Calculations on Al7N2P3As2 (Imm2) with PBEsol yield a calculated density of 3.115 g/cm³, an average distance from each atom to its closest neighbor of 2.210 Å, a unit-cell edge length a of 3.714 Å, a b of 3.717 Å, a lattice constant c of 35.50 Å and an average first-shell bond length around the Al site of 2.228 Å.

Experimentally, CdSe (P63mc) has a Poisson's ratio of 0.37, a longitudinal speed of sound of 3.86 km/s (single crystal, 300 K, piezoelectrically active mode), a transverse speed of sound of 1.59 km/s and a Debye temperature of 180 K. Calculations on cubic cadmium selenide (F-43m) with PBEsol yield a Poisson's ratio (Hill) of 0.367, an isotropic aggregate V_P of 3.599 km s⁻¹, a transverse sound velocity v_t of the polycrystalline aggregate of 1.650 km s⁻¹ and a Debye temperature derived from elastic moduli of 181.8 K.

As measured, CuBr (F-43m) has a volume of 23.09 Å³/atom (diffraction). Calculations on zinc-blende copper(I) bromide with PBE yield a mean atomic volume of 23.5 Å³/atom.

Calculations on Ga4N2PAs (Pm) (+0.8% biaxial strain in the (010) plane) with PBEsol yield a maximum first-shell P–neighbour separation r_max of 2.400 Å and a perpendicular strain ε_⊥ along the (010) normal of -0.575 %.

With MACE-MPA-0 (machine-learned potential), we obtain for PbCaRuO4 (I4mm) (remark: without LO-TO splitting) a highest optical phonon frequency at Γ of 628 1/cm.

With PBEsol, we obtain for CdZnGa4O8 (F-43m) (remark: doubtful) a hole effective mass (harmonic mean over directions) of 2.056 m0, a Poisson's ratio (Hill) of 0.339 and an isotropic aggregate V_P of 6.468 km s⁻¹.

As measured, CaSi2 (R-3m) has a formation enthalpy of -151.04 kJ/mol. Calculations on α-ThSi2-type calcium disilicide with PBEsol+D3(BJ) yield a formation energy of -0.50 eV per atom.

With r²SCAN+rVV10, we obtain for GeSi3C3Sn (P3m1) a DOS within ~0.2 eV of E_F of 0.132 states/eV per atom.

With rSCAN, we obtain for TiCoNi2Si4 (Pm) (remark: doubtful: it includes the strain energy of another functional's geometry) a formation energy of -0.33 eV per atom.

Calculations on ordered Si0.5Sn0.5 (Cm) (-2% uniaxial strain parallel to [010]) with PBE yield a DOS within ~0.2 eV of E_F of 0.082 states/eV per atom.

Calculations on Cu4InGa3O8 (C2/m) (-0.8% biaxial strain in the (001) plane) with LDA yield a mean atomic volume of 11.1 Å³/atom.

Calculations on Fe2CoPd (Pmmm) with EAM (force field) (remark: without LO-TO splitting) yield a highest optical phonon frequency at Γ of 269 1/cm.

With PET-OMAD-S+D3(BJ) (machine-learned potential), we obtain for BiGa2AlN4 (Pm) a minimum optical phonon frequency ω_min at the Γ point (imaginary modes negative) of 84.33 1/cm.

With PET-MAD-S 1.6 (machine-learned potential), we obtain for K2ClF (P4/mmm) (remark: without LO-TO splitting) a highest optical phonon frequency at Γ of 230 1/cm.

Calculations on InGa4AlP6 (R3) (+2% biaxial strain in the (0001) plane, other dimensions held) with PBEsol yield a strain-induced change in total energy of 9.984 meV atom⁻¹ and a mean biaxial stress (tension positive) of 3.669 GPa.

Calculations on ZrRuPtSi2 (I-4m2) with PET-OMat-S (machine-learned potential) (remark: without LO-TO splitting) yield a highest optical phonon frequency at Γ of 532 1/cm.

With HSE06@PBE, we obtain for a nanosheet of indium monosulfide a calculated minimum direct band gap of 2.854 eV.

Calculations on ordered Pt2Ge0.5Sn0.5 (P-6m2) with PET-MAD-S 1.6 (machine-learned potential) (remark: without LO-TO splitting) yield a highest optical phonon frequency at Γ of 221 1/cm.

With PBEsol, we obtain for TaVSe5 (Pm) a mean atomic volume of 27.7 Å³/atom.

With LDA, we obtain for GaAl6P7 (R3m) a hole effective mass (harmonic mean over directions) of 0.342 m0.

Calculations on Zr4AlSiC2 (Pm) (under 20 GPa) with PBE yield a DOS within ~0.2 eV of E_F of 0.277 states/eV per atom.

Calculations on ordered Sn0.5Ge0.5O2 (Cmmm) (-3% equibiaxial strain in (010)) with PBE yield a mean atomic volume of 10.6 Å³/atom.

With PBE, we obtain for ScIn2AlO6 (Cm) an average electron effective mass of 0.31 m0.

With r²SCAN, we obtain for Al3Sn (I4/mmm) (remark: doubtful: it relaxed to a cell whose proportions differ from the given one's by over 8%) a mean atomic volume of 18.8 Å³/atom.

With PET-OMat-S (machine-learned potential), we obtain for LiAlSn2As4 (I-4) (under 3 GPa) a mean atomic volume of 24.8 Å³/atom.

Calculations on Sn2Si4CGe5 (P1) (strained +3% in shear between [001] and [010]) with r²SCAN yield an average distance from each atom to its closest neighbor of 2.269 Å, a min. Sn–1NN distance of 2.348 Å and a maximum first-shell Sn–neighbour separation r_max of 2.570 Å.

Calculations on GeSiO4 (P-6m2) with MACE-MPA-0 (machine-learned potential) yield a mean atomic volume of 19.2 Å³/atom.

Calculations on Ti2AgCu3Al2 (Pm) (-4.5% (010) biaxial strain, out-of-plane dimension fixed) with LDA yield a DOS within ~0.2 eV of E_F of 0.732 states/eV per atom and a largest single-site spin moment (m_max) of 0.000 Bohr magnetons.

Calculations on hexagonal ZIS (P63mc) with r²SCAN+rVV10 yield a minimum optical phonon frequency ω_min at the Γ point (imaginary modes negative) of 19.40 1/cm.

Calculations on KHg4As3 (P4/mmm) with PET-OMat-S (machine-learned potential) (remark: doubtful: it relaxed to a cell whose proportions differ from the given one's by over 8%) yield a mean atomic volume of 27.2 Å³/atom.

With MACE-MPA-0 (machine-learned potential), we obtain for Pb2ZrTiO6 (P4mm) (remark: doubtful: it relaxed to a cell whose proportions differ from the given one's by over 8%) a ΔE relative to Amm2 of -10.98 meV atom⁻¹.

Calculations on Cu2InAlO4 (P-3m1) (-1.5% equibiaxial strain in (10-10)) with SevenNet-l3i5 (machine-learned potential) yield a mean atomic volume of 12.0 Å³/atom.